Simulation summary

wurtzite SiC, -1.5% strain along the [0001] axis, no transverse cell relaxation by non-SCC DFTB (tight binding) (remark: without LO-TO splitting) => highest zone-center phonon 865 cm-1 [measured: unstrained SiC (3-layer polytype, F-43m): highest zone-centre phonon 795 cm⁻¹ (Raman)]
TaNbP2 (P-6m2), at 4 GPa by PBE+rVV10L => density of states within about 0.2 eV of the Fermi level 0.167 states/eV per atom, mean Fermi velocity 3.697 10⁵ m/s
beta-TaRu by DFT-PBEsol => lattice constant a 3.140 Å, density 15.12 g/cm³, mean distance to the nearest neighbour 2.720 Å [measured: a = 3.187 Å (diffraction); TaRu (L1_0, P4/mmm): density 14.83 g/cm³]
rutile SnO2 (P42/mnm, no. 136), uniaxial strain ε = +2% along [100] by mBJ => theoretical smallest direct gap 2.817 eV [measured: unstrained SnO2 (rutile, P42/mnm): band gap 3.8 eV (powder, UV-vis-NIR diffuse reflectance)]
W2S3Se (P21/m) by PBE+D3(BJ) => energy relative to the Pmm2 order -0.276 meV/atom
2H-SnS2 (P-3m1, no. 164) by PBE+D3(BJ) => density 4.485 g/cm³, mean distance to the nearest neighbour 2.583 Å, lattice constant a 3.669 Å, lattice constant c 5.806 Å, shortest distance from Sn to another atom 2.583 Å [measured: density 4.5 g/cm³ (288 to 298 K), a = 3.646, c = 5.893 Å (trigonal layered, single crystal, single-crystal XRD)]
NaLaPd10 (P6/mmm) by SevenNet-l3i5 (machine-learned potential) => formation energy -0.29 eV/atom
MgGeO3 (P4mm, no. 99) by GW (G0W0 from LDA) => theoretical smallest direct gap 4.528 eV [measured: MgGeO3 (Pbca): optical gap 5.68 eV (polycrystal, 295 K, diffuse reflectance)]
InSc2AlO6 (indium scandium aluminum oxide) (R3, no. 146) by DFT-HSE06 => theoretical band gap 5.49 eV
In3GaSe3S, nanosheet, ε_biax = -0.75% in plane by DFT-PBEsol => theoretical band gap 1.79 eV
cubic GeTe by DFT (LDA) => volume 25.4 Å³/atom [measured: volume 26.81 Å³/atom (diffraction)]
α-WP2, uniaxial strain ε = -1.5% along [010] by DFT-PBEsol => density of states within about 0.2 eV of the Fermi level 0.263 states/eV per atom, energy relative to the unstrained cell 3.114 meV/atom, uniaxial stress, positive in tension -4.489 GPa